CuO [P42/mmc], +1.2% uniaxial strain along [001] by LAK => mean atomic volume 11.3 Å^3/atom; vs experiment: unstrained CuO (C2/c): volume = 10.13 Å³/atom (diffraction)
SnSiO$_{4}$ [No. 113] by PBE => mean atomic volume 10.2 Å^3/atom
In$_{2}$Ga$_{2}$Se$_{3}$Te [No. 156], +1.5% biaxial strain in the (0001) plane by LDA => mean atomic volume 27.9 Å^3/atom
FeCoB [No. 69], +0.8% biaxial strain in the (100) plane by PBEsol => mean atomic volume 8.6 Å^3/atom
delafossite CuAlO2 [R-3m], -1.2% biaxial strain in the (0001) plane by LDA => mean atomic volume 9.4 Å^3/atom; vs experiment: unstrained CuAlO2 (R-3m): volume = 10.04 Å³/atom (diffraction)
chalcopyrite CuGaSe$_{2}$, at 3 GPa by PBEsol+U => mean atomic volume 20.7 Å^3/atom; vs experiment: CuGaSe2 (I-42d) at ambient pressure: volume = 21.76 Å³/atom (293 K, diffraction)
WMoC$_{2}$ [No. 194], -0.75% biaxial strain in the (0001) plane by PBEsol => mean atomic volume 10.2 Å^3/atom
ZrCd$_{2}$ [No. 227] by PBEsol => mean atomic volume 20.5 Å^3/atom
Cd$_{2}$SSe [No. 123] by LDA => mean atomic volume 20.7 Å^3/atom
TiW3 [P2/m], +1.5% uniaxial strain along [001] by PBE => mean atomic volume 16.1 Å^3/atom
Hf$_{4}$Ti$_{4}$Si$_{5}$ [No. 65] by PBE => mean atomic volume 18.4 Å^3/atom
AgAlSSe [No. 160] by r2SCAN+D3(BJ) => mean atomic volume 23.1 Å^3/atom
HfNb$_{3}$S$_{8}$ [No. 65] by MACE-MPA-0 (machine-learned potential) => mean atomic volume 21.0 Å^3/atom
PtNiGe$_{2}$ [No. 31], +0.5% biaxial strain in the (001) plane by WC => mean atomic volume 15.0 Å^3/atom
rutile ZnF2 [P42/mnm] by LDA+U => mean atomic volume 11.1 Å^3/atom; vs experiment: volume = 11.56 Å³/atom (diffraction)
YInGa$_{2}$O$_{6}$ [No. 8], -1.2% uniaxial strain along [100] by PET-OMAD-S (machine-learned potential) => mean atomic volume 12.2 Å^3/atom